DFT results

We ran r²SCAN+rVV10 on Tl₂Hg₂CdSe₄ in #12 and found that its density is 7.92 g/cm³, its energy above competing phases is 71 meV/atom and its cohesive energy is 2.40 eV/atom.
When AgBiPd2O6 in Cmmm is calculated with r²SCAN+rVV10, the bulk modulus is 176 GPa.
When AcNi2Sn2 in P21/m (no spin) is calculated with r²SCAN, the formation energy is -0.5 eV/atom.
When Li₇N₂Cl in #44 is calculated with r²SCANh, the theoretical least direct gap is 3.14 eV and the density is 1.85 g/cm³.
We ran r²SCAN on EuFeC₂ in #38 and found that its net magnetic moment is 1.2 μB/atom.
When CsRbO in R3m is calculated with HSE, the theoretical band gap is 1.5 eV.
When CsAuTeS₂ in #15 is calculated with r²SCAN+rVV10, the formation energy is -0.6 eV/atom.
When niobium pentabromide in #12 is calculated with HSE, the theoretical least direct gap is 2.40 eV.
When Cs₂VF₆ in #139 is calculated with r²SCAN+U, the volume is 20 Å³/atom.
When LuO(SeH) in #129 is calculated with r²SCAN+rVV10, the volume is 16 Å³/atom.
We ran r²SCAN+rVV10 on CuGaP₂S₆ in #163 and found that its net magnetic moment is 0.0 μB/atom.
In experiments on Cs2Te (Pnma), the formation enthalpy is -363 kJ/mol (at 298.15 K, by solution calorimetry). When Cs2Te in Pbcm is calculated with r²SCAN, the formation energy is -1.2 eV/atom.
When Mn₂Be₁₇ in #166 (transition: Curie) is calculated with r²SCAN linear response, mean field, the mean-field Curie temperature by linear response is 1814 K.
When YSbO2S in P21/m is calculated with GGA-PBE, the volume is 20 Å³/atom.
When ScMgB in #164 is calculated with r²SCAN, the shear modulus is 49 GPa and the Young's modulus is 120 GPa.
When Rb₃VF₅ in #123 is calculated with r²SCAN+U, the volume is 19 Å³/atom.